Si2GeN4 in P21/m, shear strain of +1.2% between the [100] and [010] directions / HSE06@PBE / calculated E_g: 5.0 eV
SiGe in Ama2 / GW (G0W0 from PBE) / calculated E_g: 0.8 eV [experiment: Si0.5Ge0.5 (alloy, amorphous): optical gap 1.43 eV (film, hydrogenated a-Si,Ge:H, about 50 at.% Ge, magnetron sputtered, Tauc plot)]
ZnSiN2 in R-3m, on the lattice of ZnGeN2 / GW (G0W0 from PBE) / calculated E_g: 2.6 eV
pyrite-type ruthenium(IV) sulfide, 6 GPa / DFT (r2SCAN) / calculated E_g: 0.9 eV [experiment: RuS2 (laurite, Pa-3) at ambient pressure: band gap 1.4 eV (approximate value)]
Ga5PAs4 in Cm / HSE06@PBE / calculated E_g: 1.5 eV [experiment: GaP0.2As0.8 (alloy, F-43m): band gap 1.67 eV (polycrystal, 1e+17 carriers per cm³, 300 K, direct, electroreflectance)]
KScTi2O6 in Fm-3m / B3LYP / calculated E_g: 2.8 eV
BaCuNiAs2 in I-4m2 / DFT-PBE / calculated E_g: 0.0 eV
magnesium germanium nitride (MgGeN2) in R3m, (0001) in-plane biaxial strain of -0.75% / HSE06@PBE / calculated E_g: 1.6 eV [experiment: MgGeN2 (Pna21): band gap 4.28 eV (film, optical transmittance)]
TaNbCN in P-6 / vdW-DF-cx / calculated E_g: 0.0 eV
B2NP in P3m1 / DFT-PBEsol (remark: doubtful: the gap is so narrow that the bands may be crossed or inverted) / calculated E_g: 0.1 eV
germanium(II) fluoride (GeF2) in Pnma, (001) in-plane biaxial strain of +1.5% / PBE0@PBE (remark: doubtful: the step to a band edge, which was taken from another method's bands, may not hold here) / calculated E_g: 6.0 eV
Ag2GaAlO4 in P-3m1 / GW (G0W0 from PBE) / calculated E_g: 2.3 eV
lead zirconate titanate 50/50 (Pb2ZrTiO6) in Amm2, (001) in-plane biaxial strain of -1.5% / PBE+U / calculated E_g: 2.3 eV
cubic SrVO3 in Pm-3m, (111) in-plane biaxial strain of +1% / DFT (r2SCAN) / calculated E_g: 0.0 eV
hexagonal cadmium(II) sulfide, uniaxial [0001] strain of -1.2% / DFT-PBEsol / calculated E_g: 1.1 eV [experiment: unstrained CdS (P63mc): band gap 2.4 eV (295 K)]
PtSTe in P-6m2, constrained to the TaSTe lattice / DFT-PBE / calculated E_g: 0.0 eV